AlIn2As3 (#119)
functional: DFT-PBEsol
lowest optical phonon frequency at Γ (imaginary shown as negative): 50.45 cm⁻¹
mean κ_lat (T = 300 K): 14.63 W/m-K
lattice thermal conductivity perpendicular to the c axis at room temperature: 16.51 W/m-K
isotropic average of the lattice thermal conductivity tensor at room temperature in the absence of isotopic disorder: 14.64 W/m-K

CsAu (caesium auride) (#221), biaxial ε∥ = -1%, (001) plane
functional: DFT-PBEsol
computed bandgap: 0.7 eV
observed: unstrained CsAu (Pm-3m): optical gap = 2.6 eV (optical absorption)

Al2GaN3 (#139), +1% strain applied along the [100] axis
functional: DFT-PBEsol
remark: without LO-TO splitting
maximum zone-center phonon frequency (no LO-TO splitting): 712 cm⁻¹

AlGa2InP4 (#111)
functional: r2SCAN+rVV10
computed bandgap: 1.8 eV

K4Cl3F (#221)
functional: LAK
computed bandgap: 5.6 eV

cubic cadmium(II) sulfide (#216), at 8 gigapascals
functional: DFT-PBEsol
elastic tensor component C44: 17.96 GPa
Poisson's ratio (Voigt–Reuss–Hill average): 0.446
polycrystalline longitudinal sound velocity: 4.543 km s⁻¹
aggregate shear-wave velocity VS: 1.419 km s⁻¹
Debye temperature derived from elastic moduli: 170.9 K
observed: CdS (P63mc) at ambient pressure: Poisson's ratio = 0.38, transverse speed of sound = 1.8 km/s (300 K), Debye temperature = 215 K (from elastic constants, low-temperature limit, T = 0); CdS (wurtzite, P63mc) at ambient pressure: longitudinal speed of sound = 4.24 km/s

Cd2SSe (#115), biaxial ε∥ = -2.4%, (001) plane
functional: Stillinger-Weber (force field)
E_strain: 10.40 meV atom⁻¹
mean in-plane stress σ∥ (positive = tensile): -2.721 GPa

rock-salt strontium monotelluride (#225)
functional: optB88-vdW
atomic volume: 37 Å³ per atom